First-principles data

- Au$_{3}$Se$_{4}$V [P$\bar{4}$3m, No. 215], under biaxial strain of +1.5% in the (110) plane, other dimensions fixed: DFT-LDA (remark: doubtful: the gap is so narrow that the bands may be crossed or inverted) calculated lowest direct band-gap energy E$_{dir}$ 0.443 eV
- Pt$_{5}$SbZr [P4/mmm, No. 123]: LDA+SOC density of states N(E) averaged over approximately E$_{F}$ ± 0.2 eV 0.494 states/eV per atom
- AlInNa$_{2}$S$_{3}$Se [P1, No. 1]: r2SCAN meta-GGA electron effective mass 0.32 mₑ
- Hg$_{4}$S$_{2}$SeTe [Amm2, No. 38]: DFT-LDA volume per atom 27.6 Å^3/atom
- Al$_{6}$Fe$_{2}$Mn$_{3}$Ni [Cmmm, No. 65]: MACE-MPA-0 (machine-learned potential) VRH shear modulus G 74.25 GPa, aggregate Young's modulus Y (VRH) 186.0 GPa, highest zone-center phonon frequency of the computed cell 346.5 cm⁻¹, ΔE$_{mix}$ vs. P4/mmm MnFeAl$_{2}$ and P4/mmm MnNiAl$_{2}$ -0.737 meV per atom, Poisson's ratio (Voigt–Reuss–Hill average) 0.253, v$_{L}$ (polycrystal) 6.376 km s⁻¹
- Au$_{4}$Br$_{3}$ClSe$_{4}$ [P1, No. 1]: rVV10 electron effective mass 0.23 mₑ
- As$_{2}$BaNiPt [I$\bar{4}$m2, No. 119]: GGA-PBEsol density of states N(E) averaged over approximately E$_{F}$ ± 0.2 eV 0.815 states/eV per atom
- CrTa$_{7}$ [Cmmm, No. 65]: GGA-PBEsol volume per atom 16.9 Å^3/atom
- Mg2Ta2O7 [Fd-3m]: SevenNet-l3i5 (machine-learned potential) v$_{L}$ (polycrystal) 6.368 km s⁻¹, transverse wave speed c$_{T}$ in a polycrystalline solid 3.595 km s⁻¹, θ$_{D}$ from elastic constants 515.3 K
- As$_{2}$BiCsZn$_{4}$ [P4/mmm, No. 123], uniaxial strain ∥ [001]: -2%: GGA-PBEsol density of states N(E) averaged over approximately E$_{F}$ ± 0.2 eV 0.138 states/eV per atom, energy relative to the unstrained structure 1.205 meV per atom, uniaxial stress (+ tensile, − compressive) -0.742 GPa
- AuHfIn [F$\bar{4}$3m, No. 216]: HSE06 hybrid DFT (remark: doubtful: it includes the strain energy of another functional's geometry) formation energy -0.48 eV/atom
- quartz-type germanium dioxide, (0001) biaxial strain, ε = +1.5%: SG4 calculated bandgap 3.41 eV; vs measured: unstrained GeO2 (hexagonal, quartz type, P3121): band gap 6.6 eV
- Ti6WO12 [R-3]: r2SCAN meta-GGA volume per atom 10.3 Å^3/atom
- Hg$_{4}$S$_{3}$Se$_{5}$Zn$_{4}$ [P1, No. 1]: MACE-MPA-0 (machine-learned potential) VRH shear modulus G 18.60 GPa, aggregate Young's modulus Y (VRH) 49.72 GPa, highest zone-center phonon frequency of the computed cell 270.8 cm⁻¹, ΔE$_{mix}$ vs. Pna21 HgZnS$_{2}$ and Pna21 HgZnSe$_{2}$ 2.889 meV per atom, Poisson's ratio (Voigt–Reuss–Hill average) 0.336, v$_{L}$ (polycrystal) 3.461 km s⁻¹
- CdMg$_{3}$O$_{2}$S$_{2}$ [C2, No. 5]: r²SCAN+rVV10 volume per atom 17.1 Å^3/atom
- gallium niobate [C2/m, No. 12]: GGA-PBEsol static dielectric constant 15.8
- InLu$_{2}$S [R$\bar{3}$m, No. 166]: HSE06 hybrid DFT calculated bandgap 0.00 eV
- KLi2F3 [I4/mmm]: r2SCAN meta-GGA volume per atom 11.4 Å^3/atom
- CaGaH$_{5}$ [F$\bar{4}$3m, No. 216]: HSE06 hybrid DFT volume per atom 9.8 Å^3/atom
- MoSe$_{3}$Te$_{3}$Zr$_{2}$ [P3m1, No. 156]: rVV10 lowest optical phonon frequency at Γ (imaginary shown as negative) 22.48 cm⁻¹
- Hg$_{5}$MgS$_{4}$Te$_{2}$ [P3m1, No. 156]: HSE06 hybrid DFT volume per atom 28.4 Å^3/atom
- CSi$_{3}$ [P2/m, No. 10]: r2SCAN meta-GGA density of states N(E) averaged over approximately E$_{F}$ ± 0.4 eV 0.132 states/eV per atom, highest zone-center phonon frequency of the computed cell 789.5 cm⁻¹
- SSeZr [P2$_{1}$/m, No. 11], (100) biaxial strain, ε = -1.5%: r²SCAN+D3(BJ) energy relative to the unstrained structure 5.296 meV per atom, average in-plane normal stress (+ tensile, − compressive) -2.386 GPa
- SrSnO3 [Imma]: PET-OMAD-S+D3(BJ) (machine-learned potential) volume per atom 13.0 Å^3/atom; vs measured: SrSnO3 (Pnma): volume 13.07 Å³/atom (diffraction)
- Bi$_{4}$GeMg$_{2}$Si [I$\bar{4}$, No. 82]: AM05 bulk modulus B 36 GPa
- Cl$_{2}$F$_{4}$K$_{2}$Pt [I4/mmm, No. 139]: GGA-PBEsol (remark: without LO-TO splitting) highest Γ-point phonon frequency 562 cm⁻¹
- Ga$_{2}$TiZn [C2/m, No. 12]: HSE06 hybrid DFT density of states N(E) averaged over approximately E$_{F}$ ± 0.4 eV 0.237 states/eV per atom
- Fe$_{2}$OS$_{3}$Zn$_{2}$ [C222, No. 21]: HSE06 hybrid DFT highest spin moment of any atom 3.484 μ_B
- CuHf$_{3}$Mg$_{2}$ [P4/mmm, No. 123]: r2SCAN meta-GGA ρ × λ parallel to the c axis 55.19 10⁻¹⁶ Ω m²
- L12 Rh$_{3}$Ta [Pm$\bar{3}$m, No. 221], uniaxial strain ∥ [001]: -1.2%: GGA-PBEsol lowest optical phonon frequency at Γ (imaginary shown as negative) 130.3 cm⁻¹
- Ti2Mn2AlGa3 [I4mm]: GGA-PBEsol total magnetic moment per atom 0.60 μB/atom
- Al$_{2}$N$_{3}$Sc [I$\bar{4}$m2, No. 119]: PET-OMat-S (machine-learned potential) (remark: without LO-TO splitting) highest Γ-point phonon frequency 729 cm⁻¹